ZrInSn (space group Cmcm) / r2SCAN meta-GGA / ΔE_f -0.42 eV/atom
MgSiAsP (space group I212121) / r2SCAN meta-GGA / cell volume per atom 22.0 Å³/atom
Mn2Co3Si (space group P-3m1) / r2SCAN meta-GGA / r.m.s. velocity on the Fermi surface 3.02 10⁵ m/s / ω_p (E ∥ a) 2.91 eV / ω_p,b 2.91 eV / plasma frequency along the c axis 3.07 eV
MnAm2N3 (space group Immm), (103) surface / r2SCAN meta-GGA / specific surface energy 1.53 J m-2
triclinic Fe₇Co₄Ga (space group No. 2), (121̄) facet / r2SCAN meta-GGA / specific surface energy 2.43 J m-2
monoclinic LaCO (space group No. 12), H in an interstitial position / the study of a defect (r2SCAN+rVV10, against HSE06's band edges, with one trapped carrier's self-interaction removed) / defect formation energy for a midgap Fermi level, minimized over the allowed atomic chemical potentials 0.68 eV
V12O29 (space group C2/m) / r2SCAN+U / D_calc 3.58 g/cm³ / decomposition energy (negative if stable) 31 meV per atom / Fermi-level density of states 0.08 per eV per atom
ferroelectric lithium metatantalate / r2SCAN+rVV10 / cell volume per atom 10.4 Å³/atom; vs experiment: volume = 10.56 Å³/atom (diffraction)
orthorhombic HfTi₂AlN (space group No. 63), (010) facet / learned potential, on a structure that it relaxed and DFT didn't / E_ads of CO (MLIP energy and geometry, no DFT relaxation) -2.86 eV
hexagonal Zn₄In₂O₇ (space group No. 194) / r2SCAN meta-GGA / net magnetization 0.00 μ_B/atom
triclinic Bi₃FeNb₁₂O₃₆ (space group No. 1), (100) facet / r2SCAN meta-GGA (remark: may be polar) / specific surface energy 0.75 J m-2
tetragonal CaCu₉Sn₄ (space group No. 140) / r2SCAN meta-GGA / net magnetization 0.00 μ_B/atom